Compound	Space group	System	Theory	Remark	Result	experiment
orthorhombic ordered Hf₀.₅Zr₀.₅O₂	Pmmn, orthorhombic	ε_[001] = -0.8%, uniaxial	PBE	-	strain-induced change in total energy 0.707 meV atom⁻¹; σ_uniaxial (tensile > 0) -2.127 GPa	-
GaB2N2P	P3m1	-	PBEsol	-	volume 10 Å³/atom	-
rhombohedral Li₆TeO₆	R3̄, rhombohedral	biaxial ε∥ = +3.6%, (0001) plane	HSE06@PBE	-	computed E_gap 4.7 eV	-
orthorhombic AsTaS₄	Cmmm, orthorhombic	-	MACE-MPA-0 (machine-learned potential)	-	E_f -0.4 eV atom⁻¹	-
trigonal Pb₃CGe₂	P3m1, trigonal	-	WC	-	electronic density of states near the Fermi level (within about 0.2 eV) 0.222 states/eV per atom	-
Co3Pt2Ni3	P-4m2	-	EAM (force field)	-	elastic modulus C44 93.60 GPa; Poisson's ratio νH in the Hill approximation 0.363; polycrystalline longitudinal sound velocity 4.606 km s⁻¹; speed of sound (shear waves, polycrystal) 2.139 km s⁻¹; Debye temperature derived from elastic moduli 316.4 K	-
monoclinic GeC₃O₈	C2, monoclinic	-	LDA	-	CBM effective mass 0.91 m0	-
tetragonal ordered Ba₀.₅Sr₀.₂₅Ca₀.₂₅TiO₃	I4/mmm, tetragonal	biaxial ε∥ = -2%, (110) plane	PBEsol	-	computed lowest direct bandgap 1.883 eV	-
GaSbSe3	-	sheet	AM05	-	electronic density of states near the Fermi level (within about 0.2 eV) 0.295 states/eV per atom	-
LuTe	F-43m	-	r2SCAN+SOC	doubtful: it includes the strain energy of another functional's geometry	energy relative to the rock-salt phase 357.1 meV atom⁻¹	-
W4Se7Te	Pm	+1.6% biaxial strain in the (001) plane, other dimensions held	GFN1-xTB (tight binding)	-	strain-induced change in total energy 5.718 meV atom⁻¹; direction-averaged in-plane stress σip (positive for tension) 2.928 GPa	-
Ba2Cu2CS	P-6m2	-	PET-MAD-S 1.6 (machine-learned potential)	-	E_f -0.3 eV atom⁻¹	-
hexagonal InCuGa₂O₄	P6̄m2, hexagonal	-	PBEsol	-	K0 154 GPa	-
Sn3GeSi2N8	Pm	-	PBEsol	-	CBM effective mass 0.24 m0	-
hexagonal Co₄InGe	P6̄m2, hexagonal	-	PET-OMat-S (machine-learned potential)	-	volume 13 Å³/atom	-
monoclinic LaYNb₂O₈	C2, monoclinic	-	PBE	doubtful	directionally averaged hole effective mass (harmonic mean) 1.774 m0	-
orthorhombic ordered CsTlBr₁.₅Cl₁.₅	Fmm2, orthorhombic	under uniaxial strain of +1.6% in the [010] direction, other dimensions fixed	r2SCAN0	-	computed lowest direct bandgap 2.934 eV	-
hexagonal WMo₂VSe₈	P6̄m2, hexagonal	-	PBE+D3(BJ)	-	electronic density of states near the Fermi level (within about 0.4 eV) 0.172 states/eV per atom; spin polarisation in the vicinity of the Fermi level -21.61 %; largest atomic spin magnetic moment 0.792 Bohr magnetons	-
bcc Fe	Im-3m	-	r2SCAN	-	Debye temperature derived from elastic moduli 432.9 K	Debye temperature 464 K (α)
C3Si2	R3m	-	PBEsol	without LO-TO splitting	maximum zone-center phonon frequency (no LO-TO splitting) 1107 cm^-1	-
tetragonal Sc₂PCl₃	P4/mmm, tetragonal	ε_[110] = +3%, uniaxial	revPBE	-	volume 24 Å³/atom	-
trigonal ordered CuIn₀.₅Al₀.₅Se₂	P3̄m1, trigonal	-	PBE	-	directionally averaged hole effective mass (harmonic mean) 0.629 m0	-
elpasolite Cs₂NaInCl₆	-	biaxial ε∥ = +1.6%, (001) plane	HSE06@PBE	-	computed lowest direct bandgap 4.505 eV	unstrained Cs2NaInCl6 (Fm-3m): optical gap 4.9 eV (powder, UV-vis absorption)
BaPbZr2O6	I-42m	-	PBE	doubtful	CBM effective mass 0.46 m0	-
hexagonal Be₃TlNiF₉	P6̄c2, hexagonal	-	r2SCAN	-	total magnetic moment per atom 0.1 Bohr magnetons per atom	-
tetragonal ordered MgS₀.₅Se₀.₅	P4̄m2, tetragonal	-	PBEsol	-	G_VRH 16.36 GPa; polycrystalline Young's modulus (Hill) 44.44 GPa; elastic modulus C11 78.83 GPa; elastic modulus C12 31.59 GPa; elastic modulus C13 46.23 GPa	-
MnGaAlS₄	-	nanosheet	PBEsol	not the ground state	electronic density of states near the Fermi level (within about 0.2 eV) 0.253 states/eV per atom; spin polarisation in the vicinity of the Fermi level 21.02 %; largest atomic spin magnetic moment 3.951 Bohr magnetons	-
monoclinic ordered Hf₀.₅Zr₀.₅SeTe	Pm, monoclinic	ε_[010] = +2%, uniaxial	PBE+D3(BJ)	-	unit cell dimension a 6.339 Å; lattice parameter b 3.875 Å; c-axis lattice parameter 6.552 Å; calculated density 7.046 g/cm^3; mean nearest-neighbour (NN) spacing 2.735 Å; d_min(Zr–first shell) 2.676 Å	-
La2ScInO6	P21/c	+1.12% shear strain between [010] and [001]	PBE	doubtful	directionally averaged hole effective mass (harmonic mean) 1.596 m0	-
monoclinic GaB₂N₂As	Cm, monoclinic	biaxial ε∥ = +2.4%, (001) plane	LDA	-	strain-induced change in total energy 13.29 meV atom⁻¹; direction-averaged in-plane stress σip (positive for tension) 8.966 GPa	-
hexagonal KMoAsCl₂	P6̄m2, hexagonal	lattice fixed to that of KTiAsCl₂	PBE	-	electronic density of states near the Fermi level (within about 0.2 eV) 0.195 states/eV per atom; spin polarisation in the vicinity of the Fermi level -9.87 %; largest atomic spin magnetic moment 1.313 Bohr magnetons	-
ScInN2	P4/mmm	+1% uniaxial strain along [110]	LAK	-	CBM effective mass 0.14 m0	-